We ran BLYP on LiF and found that its isotropic shear modulus is 43.5 GPa, its isotropic Young's modulus is 107 GPa, its isotropic Poisson's ratio is 0.231, its elastic constant C11 is 102 GPa, its elastic constant C12 is 48.7 GPa and its elastic constant C13 is 48.7 GPa. In experiments on it, the shear modulus is 48.8 GPa, the Young's modulus is 110 GPa, the Poisson's ratio is 0.225, the C11 is 114.4 GPa (298 K, ultrasonic pulse superposition) and the C12 is 42 GPa (rock-salt, single crystal, 293 K). We ran r2SCAN+rVV10 on B2 MgAg (Pm-3m) and found that its cohesive energy is 2.69 eV per atom. We ran DFT-PBE on orthorhombic PdSe<sub>2</sub> (Pbca) and found that its formation energy is -0.29 eV per atom. When C15 PrPt<sub>2</sub> is calculated with SCAN, the formation energy is -1.24 eV per atom. When MgGa2S4 (C2/c) (on the r2SCAN structure) is calculated with r2SCAN with independent particles and G0W0's gap, where absorption reaches 1 per μm, the calculated optical gap is 4.06 eV. We ran r2SCAN0 on ferroelectric LiNbO<sub>3</sub> (R3c) and found that its volume is 10.4 Å³ per atom. Experimentally, it has a volume of 10.61 Å³/atom (293 K, diffraction). When FeB-type YNi is calculated with MACE-MPA-0 (a learned potential that was trained on PBE), at its own relaxed structure and not DFT's, the volume is 20.3 Å³ per atom. When YNi (Pnma) is measured, the volume is 20.34 Å³/atom (diffraction). When chalcopyrite CuAlS<sub>2</sub> is calculated with vdW-DF2, the elastic constant C33 is 96.6 GPa, the elastic constant C44 is 45.6 GPa and the elastic constant C66 is 44.3 GPa. We ran PBE+D3 on MAX-phase Cr<sub>2</sub>AlC and found that its formation energy is -0.20 eV per atom. We ran MS2 on NaYbS2 (R-3m) and found that its formation energy is -1.80 eV per atom. When Ba3NiSb2O9 (P63mc) is calculated with BLYP, the spin moment of Ni is 1.46 μB. When PrScO3 (Pnma) is calculated with DFT-r2SCAN, the lattice constant a is 5.806 Å, the lattice constant b is 8.051 Å and the lattice constant c is 5.613 Å. In experiments on PrScO3 (Pnma), a = 5.78, b = 8.025, c = 5.608 Å (diffraction, on the paper's own axes). When rock-salt CsF (Fm-3m) is calculated with RPBE, the electronic permittivity is 2.15. As measured, it has an electronic permittivity of 2.2. We ran BEEF-vdW on MnP-type PtSi and found that its volume is 15.5 Å³ per atom. In experiments on PtSi (Pnma), the volume is 14.95 Å³/atom (diffraction). When NaCl-type KI is calculated with B3LYP, the calculated band gap is 5.11 eV. Experimentally, KI (Fm-3m) has a band gap of 6.34 eV. We ran DFT-PBEsol on cubic CaZrO3 (Pm-3m) and found that its volume is 13.8 Å³ per atom. As measured, CaZrO3 (Pm-3m) has a volume of 12.99 Å³/atom (diffraction). When AlB2-type NbB<sub>2</sub> (P6/mmm) is calculated with r2SCAN+D4, the lattice constant a is 3.097 Å and the lattice constant c is 3.305 Å. Experiment gives NbB2 (P6/mmm) a = 3.089, c = 3.3 Å (ε, AlB2 type). We ran DFT-HSE06 on double perovskite WCoBa₂O₆ (lattice parameters and atomic positions from r2SCAN+U) (remark: on the structure from r²SCAN+U, of the electrons alone, at long wavelengths) and found that its refractive index is 2.12 and its birefringence is 0.000. When orthorhombic KH<sub>3</sub>Se<sub>2</sub>O<sub>6</sub> (Pbcn) is calculated with revTPSS, the formation energy is -0.96 eV per atom. Measurements on KH3Se2O6 (Pbcn) find a formation enthalpy of -1329.1 kJ/mol, or -1.1479 eV/atom (polycrystal, 298.15 K, solution calorimetry). We ran revPBE+D3 on triclinic CuSO<sub>4</sub>·5H<sub>2</sub>O (P-1) and found that its volume is 8.7 Å³ per atom. Experiment gives it a volume of 8.54 Å³/atom (100 K, diffraction). When β-Mg<sub>2</sub>Si is calculated with PET-MAD, Reuss's bound at 300 K, on a structure that the potential relaxed and DFT didn't, the bulk modulus is 54 GPa. Experiment gives it a bulk modulus of 57 GPa. When KYbSiS4 (P21) is calculated with DFT-HSE06, the spin moment of Yb is 0.96 μB. When cubic Na<sub>3</sub>Si<sub>17</sub> (Fd-3m) is calculated with revTPSS, the formation energy is -0.03 eV per atom. We ran DFT-PBE on Y<sub>3</sub>Al<sub>5</sub>O<sub>12</sub> garnet (remark: of the electrons alone, at long wavelengths) and found that its refractive index is 1.91 and its birefringence is 0.000. In the lab, it shows a refractive index of 1.82 (garnet, cubic, at 1064 nm).